DFT results

Cd4ZnSeS4 (space group Cm), +2.4% uniaxial strain along [010] by PBEsol -> average volume per atom 24.2 Å³/atom
TiMoN2 (space group P-6), -1% uniaxial strain along [1-100] by PBEsol -> average volume per atom 10.2 Å³/atom
ZnPb4Se4S4 (space group R3m) by PBE+D3(BJ) -> density of states N(E) averaged over approximately E_F ± 0.4 eV 0.484 states/eV per atom
indium monotelluride (space group R3m), at 1.5 GPa by PBE+D3(BJ) -> a-axis length 4.246 Å, c-axis lattice parameter 25.38 Å, crystallographic density D_x 6.096 g cm⁻³, mean NN distance 2.788 Å, mean bond length between the Te site and its 3 nearest neighbours 2.828 Å; vs measured: InTe (I4/mcm) at ambient pressure: density 6.29 g/cm³ (298 K)
cubic SrTiO3 (space group Pm-3m), +2% uniaxial strain along [110], other dimensions held by PBEsol (remark: without LO-TO splitting) -> highest phonon wavenumber at q = 0 (without LO–TO splitting) 522 1/cm; vs measured: unstrained SrTiO3 (cubic perovskite, Pm-3m): highest zone-centre phonon 546.1 cm⁻¹ (single crystal, 300 K, FTIR reflectivity)
Mo4SeTe7 (space group P3m1) by rVV10 -> G_VRH 26.91 GPa, E_Hill 66.32 GPa, elastic constant C11 118.4 GPa, elastic constant C12 31.79 GPa, elastic constant C13 14.36 GPa
Zn2SSe (space group R3m) by HSE06@PBE -> theoretical E_gap 2.38 eV
CoIr3Si4 (space group Pm) by PBE -> density of states N(E) averaged over approximately E_F ± 0.2 eV 0.384 states/eV per atom
WMoS2Se2 (space group P-6m2) by PET-OMAD-S+D3(BJ) (machine-learned potential) (remark: without LO-TO splitting) -> highest phonon wavenumber at q = 0 (without LO–TO splitting) 452 1/cm
TiPt3S4Se4 (space group P2/m) by rVV10 -> average volume per atom 20.9 Å³/atom
Al5PAs4 (space group I-4), -4.5% biaxial strain in the (001) plane, other dimensions held by PBEsol -> mean NN distance 2.346 Å, min. As–1NN distance 2.383 Å, distance from arsenic to the furthest atom in its first coordination sphere 2.386 Å
Cu2BaGeO4 (space group P-3m1) by r²SCAN -> density of states N(E) averaged over approximately E_F ± 0.2 eV 0.608 states/eV per atom, spin polarization P close to the Fermi level -71.52 %, max. atomic spin moment m_s 0.160 μB
RbLaAsCl (space group R3m), -0.5% biaxial strain in the (0001) plane by PBE+D3(BJ) -> average volume per atom 33.3 Å³/atom
ZrPtS3Se, 2D sheet by LDA (remark: doubtful) -> E_vac − E_CBM 5.39 eV
SnSi2O6 (space group C2) by PBE -> heat of formation -2.31 eV per atom
L12 MnPt3 (space group Pm-3m) by PBEsol -> density of states N(E) averaged over approximately E_F ± 0.2 eV 0.832 states/eV per atom, mean Fermi velocity ⟨v_F⟩ 3.819 10⁵ m/s, spin polarization P close to the Fermi level 29.80 %, max. atomic spin moment m_s 3.597 μB; vs measured: ordered moment 3.6 μB (Cu3Au type, for Mn, 77 K, atomically ordered)
B2NP (space group R3m), -1.5% biaxial strain in the (0001) plane by PET-OMAD-S (machine-learned potential) (remark: without LO-TO splitting) -> highest phonon wavenumber at q = 0 (without LO–TO splitting) 999 1/cm
W4S3Se5 (space group P3m1), -2% biaxial strain in the (0001) plane by PBE+D3(BJ) -> direction-averaged hole mass m_h (harmonic mean) 1.174 m_e, E_strained − E_unstrained 12.96 meV/atom, mean biaxial stress (tension positive) -5.592 GPa
RuCoPdSi6 (space group P3m1) by PET-OMat-S (machine-learned potential) -> G_VRH 40.49 GPa, E_Hill 111.2 GPa, elastic constant C11 195.3 GPa, elastic constant C12 121.2 GPa, elastic constant C13 121.6 GPa, elastic constant C33 199.9 GPa
La438 (space group I4/mmm) by revPBE -> theoretical E_gap 0.00 eV
MnFeGe4 (space group I422), +2% biaxial strain in the (100) plane, other dimensions held by PBE -> theoretical E_gap 0.00 eV
molybdenum disulfide, 2D sheet by PBEsol -> valence band maximum below the vacuum level 5.93 eV
chalcopyrite zinc silicon arsenide, -2% biaxial strain in the (100) plane by PBEsol -> electron effective mass 0.34 m_e
TaNb2P3 (space group Cm) by PBE -> K_0 194 GPa
GeSi2O6 (space group C2) by LDA -> electron effective mass 0.52 m_e
CdZnSc4O8 (space group F-43m) by PBEsol -> electron effective mass 0.38 m_e
indium manganite (space group R3), at 4 GPa by SevenNet-l3i5 (machine-learned potential) -> average volume per atom 11.7 Å³/atom
CdSc2Te4 (space group I-4) by PBE -> average volume per atom 38.0 Å³/atom
AlGa3P4 (space group Cm) by r2SCAN+D3(BJ) (remark: doubtful: it includes the strain energy of another functional's geometry) -> heat of formation -0.56 eV per atom
Y2AlN3 (space group Immm) by PBEsol -> theoretical E_gap 0.56 eV
rhombohedral aluminum carbide (space group R-3m) by PBEsol -> average volume per atom 11.5 Å³/atom; vs measured: volume 11.42 Å³/atom (diffraction)
CdZnSSe (space group P3m1) by Stillinger-Weber (force field) -> K_0 69 GPa